DFT results

crystal; symmetry; system; theory; remark; result; experimental value
AlInGa₂P₃As; Pm, No. 6; -; PBEsol; -; "crystal density 4.223 g/cm³; mean NN distance 2.391 Å; lattice parameter a 6.873 Å; b-axis length 3.965 Å; c-axis lattice parameter 6.884 Å; angle between the a and c axes of the conventional cell 109.7 deg"; -
ZrTi₂; P6/mmm, No. 191; -; r2SCAN; -; average DOS within approximately ±0.4 eV of the Fermi level 0.973 states/eV per atom; -
NaZnP(100); P4/nmm, No. 129; thickness t = 8.0 Å; PBE+D3(BJ); -; VBM depth below vacuum 3.6 eV; -
Tl₂TiF₆; P3̄m1, No. 164; -; PBE0; -; computed band gap 6.0 eV; -
ZnIn₂Se₄; Aem2, No. 39; -; PET-MAD-S 1.6+D3(BJ) (machine-learned potential); -; cell volume per atom 27 Å3/atom; ZnIn2Se4 (I-4): volume = 26.60 Å³/atom (diffraction)
Fe₂Co₂PtNi₇; Pmm2, No. 25; -; r2SCAN; -; "average DOS within approximately ±0.4 eV of the Fermi level 0.751 states/eV per atom; spin polarization P close to the Fermi level -59.69 %; highest spin moment of any atom 3.110 μB"; -
GaNbO4; I-4m2; (100) surface, 5.7 Å film; PBEsol; -; VBM depth below vacuum 6.5 eV; -
InAlPSb(112̄0); P3m1, No. 156; thickness t = 8.6 Å; PBE; -; "mean NN distance 2.483 Å; vertical distance between the film's topmost and bottommost nuclei 7.264 Å; min. internuclear distance 2.317 Å"; -
GeSb₂SeTe₃; R3m, No. 160; sheet, 1L; HSE06; -; computed smallest valence-to-conduction band gap at the same k-point 0.568 eV; -
GaB2N3; Imm2; S substituting for N (3-fold site), 1 in 15; rSCAN; doubtful: it includes the strain energy of another functional's geometry; substitution energy E_sub 4.8 eV; -
ZrO₂; P4₂/nmc, No. 137; -; PBE; -; cell volume per atom 12 Å3/atom; volume = 11.13 Å³/atom (diffraction)
thenardite (Na2SO4); Fddd; (001) surface, 9.3 Å film; PBEsol; -; CBM depth below vacuum 2.1 eV; -
Ni3Sn2Sb2; C2/m; (110) surface, 11.3 Å film; PBE; -; computed band gap 0.0 eV; -
SiO₂(110); I4̄, No. 82; thickness t = 18.8 Å; PBE; -; surface energy per unit area 1.6 J/m^2; SiO2 (amorphous): mean surface energy = 0.259 J/m² (296 K, heat of solution)
ordered Sc₀.₇₅In₀.₂₅N(100); I4/mmm, No. 139; thickness t = 6.8 Å; HSE03; -; VBM depth below vacuum 4.4 eV; -
TiSn₂S₃Se₃; P3m1, No. 156; neutral tin monovacancy (site 1 of 2), 36-atom simulation cell, with respect to the elemental phases; MACE-MPA-0 (machine-learned potential); doubtful: it includes the strain energy of another functional's geometry; E_form 2.7 eV; -